Calculations on orthorhombic AgY2Ge (Amm2) with HSE03 yield a DOS within ~0.2 eV of E_F of 0.533 states/eV per atom and a mean Fermi velocity ⟨v_F⟩ of 3.180 10⁵ m/s.
Calculations on chalcopyrite AlAgSe2 (+2% strain along [100], no Poisson relaxation) with DD-RSH-CAM yield a calculated smallest valence-to-conduction band gap at the same k-point of 2.756 eV. Measurements on unstrained AlAgSe2 (I-42d) find a band gap of 2.55 eV.
With mBEEF, we obtain for trigonal Pt2NbS2Se4 (P3m1) (remark: doubtful: it includes the strain energy of another functional's geometry) a formation energy of -0.53 eV per atom.
Calculations on scheelite-type HfSiO4 (I41/a) with r2SCAN+D3(BJ) yield a cell volume per atom of 9.6 Å3/atom. When HfSiO4 (I41/amd) is measured, the volume is 10.73 Å³/atom (diffraction).
Calculations on orthorhombic ScLu3Se3O4 (Amm2) with PBEsol yield a minimum optical phonon frequency ω_min at the Γ point (imaginary modes negative) of 42.65 cm-1.
With HSE06, we obtain for tetragonal Al4Ga3ZnSr2 (P-4m2) a cell volume per atom of 21.2 Å3/atom.
With BEEF-vdW, we obtain for tetragonal PbLaO (P4/nmm) (remark: doubtful) a DOS within ~0.4 eV of E_F of 0.316 states/eV per atom.
Calculations on rhombohedral CdBaS2O8 (R-3) with PBEsol yield a static dielectric constant of 9.1.